{"formula": "WVS2Te2", "sg": "P3m1", "xc": "vdW-DF-C09", "volume [Å³/atom]": 20.7}
{"formula": "TaNbAsP", "sg": "Pmm2", "case": "2 + 2 superlattice", "xc": "SevenNet-0 (machine-learned potential)", "volume [Å³/atom]": 17.0}
{"formula": "ordered Cd0.5Zn0.5Se0.5S0.5", "sg": "P-4m2", "case": "4 + 4 superlattice", "xc": "PBEsol", "volume [Å³/atom]": 23.8}
{"formula": "InGaPAs", "sg": "Pmm2", "case": "1 + 1 superlattice", "xc": "PBEsol+D3(BJ)", "volume [Å³/atom]": 23.8}
{"formula": "ordered Hf0.5Ti0.5Si", "sg": "P21/c", "case": "2 + 2 superlattice", "xc": "CHGNet 0.3.0 (machine-learned potential)", "volume [Å³/atom]": 16.1}
{"formula": "ordered Hf0.5Zr0.5Sn0.5Si0.5O4", "sg": "I-4m2", "case": "1 + 1 superlattice", "xc": "PBE", "volume [Å³/atom]": 12.3}
{"formula": "InGaPSb", "sg": "P3m1", "xc": "PBE", "volume [Å³/atom]": 28.6}
{"formula": "FeNiB2", "sg": "P21/m", "case": "2 + 2 superlattice", "xc": "PBEsol", "volume [Å³/atom]": 7.7}
{"formula": "rhombohedral elemental antimony", "sg": "R-3m", "xc": "r²SCAN", "volume [Å³/atom]": 31.6, "experiment": "volume 30.14 Å³/atom (diffraction)"}
{"formula": "CsAgO", "sg": "Cmcm", "xc": "r²SCAN", "volume [Å³/atom]": 30.1, "experiment": "CsAgO (I4/m): volume 27.01 Å³/atom (diffraction)"}
{"formula": "ordered Ga0.75Al0.25P0.5Sb0.25As0.25", "sg": "Cm", "case": "1 + 1 superlattice", "xc": "r²SCAN", "volume [Å³/atom]": 22.9}
{"formula": "chalcopyrite ZnGeAs2", "sg": "I-42d", "xc": "CHGNet 0.3.0 (machine-learned potential)", "volume [Å³/atom]": 23.8, "experiment": "volume 22.40 Å³/atom (diffraction)"}